{"formula": "Sc2AlBiO6", "sg": "R3", "xc": "PBEsol0", "theoretical band gap [eV]": 4.7}
{"formula": "CO2", "case": "(0001) film, about 8 Å thick, with S for the outermost O", "xc": "HSE06@PBE", "theoretical band gap [eV]": 3.9}
{"formula": "CuPt-ordered InP0.5As0.5", "case": "(11-20) surface, 6.3 Å slab", "xc": "GGA-PBEsol", "theoretical band gap [eV]": 0.4}
{"formula": "HfZr2S2Se2Te2", "sg": "C2", "xc": "r2SCAN+D3(BJ)", "theoretical band gap [eV]": 0.4}
{"formula": "rock-salt MgSe", "sg": "Fm-3m", "case": "(001) surface, 8.2 Å film", "xc": "HSE06@PBE", "theoretical band gap [eV]": 2.8, "observed": "bulk MgSe (zinc blende, F-43m): band gap = 4.05 eV (300 K)"}
{"formula": "wurtzite ZnTe", "sg": "P63mc", "case": "(11-20) surface, 6.5 Å film", "xc": "HSE", "theoretical band gap [eV]": 2.8, "observed": "ZnTe (P63mc): optical gap = 3.13 eV (nanostructure, 1.5 nm, (11-20) face, UV-Vis absorption)"}
{"formula": "rhombohedral perovskite GaLaO3", "xc": "r²SCAN", "theoretical band gap [eV]": 4.4, "observed": "GaLaO3 (Pnma): band gap = 4.4 eV"}
{"formula": "Zn2CdS3", "sg": "Cmc2_1", "case": "(100) surface, 17.8 Å slab", "xc": "GGA-PBE", "theoretical band gap [eV]": 2.0}
{"formula": "ordered Ge0.5Si0.5O2", "sg": "P2_1", "xc": "revPBE+D3(BJ)", "theoretical band gap [eV]": 4.4}
{"formula": "FeB-type zirconium monogermanide", "case": "(100) surface, 3.5 Å slab", "xc": "DFT-LDA", "theoretical band gap [eV]": 0.0, "observed": "bulk ZrGe (Pnma): band gap = 0 eV (metallic, no gap)"}
{"formula": "PdNi2", "sg": "Immm", "case": "(010) surface, 7.0 Å film", "xc": "GGA-PBEsol", "theoretical band gap [eV]": 0.0}
{"formula": "ordered NbAs0.5P0.5", "sg": "Imm2", "case": "(010) surface, 6.8 Å slab", "xc": "GGA-PBE", "theoretical band gap [eV]": 0.0}
{"formula": "rhombohedral Bi2Se3", "sg": "R-3m", "case": "sheet, 3 layers", "xc": "HSE", "theoretical band gap [eV]": 0.8, "observed": "Bi2Se3 (tetradymite-type layered, R-3m): optical gap = 0.82 eV (few layers, film, 2 layers, optical absorption)"}
{"formula": "In4GaSb5", "sg": "R3m", "xc": "GGA-PBEsol", "theoretical band gap [eV]": 0.0, "observed": "Ga0.2In0.8Sb (alloy, F-43m): band gap = 0.23 eV (polycrystal, 300 K, electrical and optical)"}
{"formula": "BiSbTe2Se", "case": "sheet", "xc": "GGA-PBE", "theoretical band gap [eV]": 0.8}
{"formula": "hafnia", "sg": "P4_2/nmc", "case": "(100) surface, 10.8 Å slab", "xc": "GGA-PBE", "theoretical band gap [eV]": 3.8, "observed": "bulk HfO2 (monoclinic, P21/c): band gap = 6.0 eV (approximate)"}
{"formula": "4H-SnSe2", "sg": "P63mc", "case": "sheet, 1 layer", "xc": "RPBE+D3", "theoretical band gap [eV]": 0.9, "observed": "bulk SnSe2 (P-3m1): band gap = 1.0 eV"}
{"formula": "WSSe", "sg": "P-3m1", "xc": "r²SCAN", "theoretical band gap [eV]": 0.8, "observed": "WSSe (P3m1): optical gap = 1.89 eV (film, 1 layer, 4 K, reflectance contrast and photoluminescence)"}
{"formula": "InGaS2", "case": "sheet", "xc": "PBE+D3", "theoretical band gap [eV]": 2.1}
{"formula": "geikielite (magnesium titanate)", "xc": "PBE0", "theoretical band gap [eV]": 6.0, "observed": "band gap = 3.7 eV (298 K)"}
{"formula": "Hf4ZrC5", "sg": "Immm", "xc": "rev-vdW-DF2", "theoretical band gap [eV]": 0.0}
{"formula": "Co2PtPd", "sg": "Pmmm", "case": "(110) surface, 6.5 Å slab", "xc": "GGA-PBE", "theoretical band gap [eV]": 0.0}
{"formula": "LiAgCl2", "sg": "R3m", "xc": "HSE", "theoretical band gap [eV]": 3.8}
{"formula": "zinc metastannate", "sg": "C2/m", "case": "(001) surface, 18.0 Å slab", "xc": "PBEsol+D3", "theoretical band gap [eV]": 1.1, "observed": "bulk ZnSnO3 (R-3): band gap = 3.7 eV (powder, optical absorption)"}